Computed values

Hf2PtNiGe2 (P-4m2), -1% biaxial strain in the (001) plane; DFT (PBE); lattice parameter along the a axis: 4.197 Å; unit-cell parameter c: 6.141 Å; ρ_calc: 11.61 g/cc; average nearest-neighbor distance: 2.566 Å; smallest first-neighbour distance of platinum: 2.642 Å; maximum first-shell Pt–neighbour separation r_max: 2.656 Å
MgCd2Hg3Se6 (magnesium cadmium mercury selenide) (P3m1), uniaxial strain ∥ [1-100]: +3%; DFT (PBEsol); lattice parameter along the a axis: 4.396 Å; unit-cell parameter c: 20.86 Å; ρ_calc: 6.451 g/cc; average nearest-neighbor distance: 2.633 Å; smallest first-neighbour distance of selenium: 2.584 Å; maximum first-shell Se–neighbour separation r_max: 2.672 Å
1T-SnS2; PBE+D3(BJ); lattice parameter along the a axis: 3.667 Å; unit-cell parameter c: 5.800 Å; ρ_calc: 4.494 g/cc; average nearest-neighbor distance: 2.582 Å; smallest first-neighbour distance of tin: 2.582 Å; maximum first-shell Sn–neighbour separation r_max: 2.582 Å [observed: a = 3.649, c = 5.902 Å (CdI2 type, single crystal, X-ray diffraction), density 4.47 g/cm³]
ordered In0.25Ga0.25Al0.5As0.5Sb0.5 (Pm), -1.2% isotropic strain within the (001) plane; r2SCAN meta-GGA; lattice parameter along the a axis: 7.288 Å; b: 4.207 Å; unit-cell parameter c: 7.438 Å; ρ_calc: 4.863 g/cc; average nearest-neighbor distance: 2.546 Å; smallest first-neighbour distance of aluminum: 2.495 Å
MoP (P63/mmc); DFT (PBEsol); lattice parameter along the a axis: 3.206 Å; unit-cell parameter c: 12.73 Å; ρ_calc: 7.442 g/cc; average nearest-neighbor distance: 2.437 Å [observed: MoP (P-6m2): density 7.34 g/cm³]
ordered In0.5Ga1.5O3 (Cm), uniaxial strain ∥ [001]: +2.4%; DFT (PBE); lattice parameter along the a axis: 12.66 Å; b: 3.174 Å; unit-cell parameter c: 6.154 Å; ρ_calc: 5.806 g/cc; average nearest-neighbor distance: 1.918 Å; smallest first-neighbour distance of oxygen: 1.856 Å
wurtzite InAs (P63mc), -2.4% biaxial strain in the (11-20) plane; DFT-LDA; lattice parameter along the a axis: 4.206 Å; unit-cell parameter c: 6.833 Å; ρ_calc: 5.889 g/cc; average nearest-neighbor distance: 2.583 Å; smallest first-neighbour distance of indium: 2.583 Å; maximum first-shell In–neighbour separation r_max: 2.600 Å [observed: unstrained InAs (wurtzite, P63mc): a = 4.274 Å; unstrained InAs (zincblende, F-43m): density 5.667 g/cm³]
Ir2ZnSi2 (P-3m1), +1.5% biaxial strain in the (0001) plane; DFT (PBE); lattice parameter along the a axis: 4.068 Å; ρ_calc: 11.15 g/cc; average nearest-neighbor distance: 2.420 Å; smallest first-neighbour distance of iridium: 2.382 Å; maximum first-shell Ir–neighbour separation r_max: 2.570 Å; out-of-plane strain normal to (0001): -3.653 %
NbMo2ReS8 (niobium molybdenum rhenium sulfide) (Imm2); PBE+D3(BJ); lattice parameter along the a axis: 3.161 Å; b: 24.18 Å; unit-cell parameter c: 5.476 Å; ρ_calc: 5.773 g/cc; average nearest-neighbor distance: 2.399 Å
Ta3NbC4 (Pm-3m); DFT (PBE); lattice parameter along the a axis: 4.480 Å; ρ_calc: 12.62 g/cc; average nearest-neighbor distance: 2.240 Å
CdZn2O3 (cadmium zinc oxide) (P3m1); DFT (PBE); lattice parameter along the a axis: 3.357 Å; unit-cell parameter c: 8.414 Å; ρ_calc: 5.886 g/cc; average nearest-neighbor distance: 2.019 Å
10H-ZnS (P63mc), at 4.5 GPa; DFT (PBE); lattice parameter along the a axis: 3.775 Å; unit-cell parameter c: 30.86 Å; ρ_calc: 4.247 g/cc; average nearest-neighbor distance: 2.312 Å; smallest first-neighbour distance of zinc: 2.312 Å; maximum first-shell Zn–neighbour separation r_max: 2.317 Å [observed: ZnS (hexagonal, P63mc) at ambient pressure: density 4.089 g/cm³ (single crystal, 298 K); ZnS (wurtzite 10H, P63mc) at ambient pressure: a = 3.824, c = 31.2 Å]
CsKGe2Cl6 (P4/mmm), at 3 GPa; DFT (PBEsol); lattice parameter along the a axis: 5.031 Å; unit-cell parameter c: 10.07 Å; ρ_calc: 3.453 g/cc; average nearest-neighbor distance: 2.714 Å; smallest first-neighbour distance of germanium: 2.493 Å; maximum first-shell Ge–neighbour separation r_max: 2.543 Å
epsilon-FeSi (P213); DFT (PBE); lattice parameter along the a axis: 4.444 Å; ρ_calc: 6.351 g/cc; average nearest-neighbor distance: 2.272 Å; smallest first-neighbour distance of silicon: 2.272 Å; maximum first-shell Si–neighbour separation r_max: 2.755 Å [observed: a = 4.484 Å (cubic B20, 300 K, powder x-ray diffraction), density 6.1 g/cm³ (300 K)]
MgZnSnO4 (magnesium zinc tin oxide) (Imma); DFT (PBEsol); lattice parameter along the a axis: 6.053 Å; b: 6.238 Å; unit-cell parameter c: 8.703 Å; ρ_calc: 5.506 g/cc; average nearest-neighbor distance: 2.023 Å; smallest first-neighbour distance of zinc: 2.105 Å
Pt3CoGeSi3 (Pm), -0.5% isotropic strain within the (001) plane; r2SCAN meta-GGA; lattice parameter along the a axis: 5.436 Å; b: 3.523 Å; unit-cell parameter c: 6.014 Å; ρ_calc: 11.55 g/cc; average nearest-neighbor distance: 2.362 Å; smallest first-neighbour distance of silicon: 2.314 Å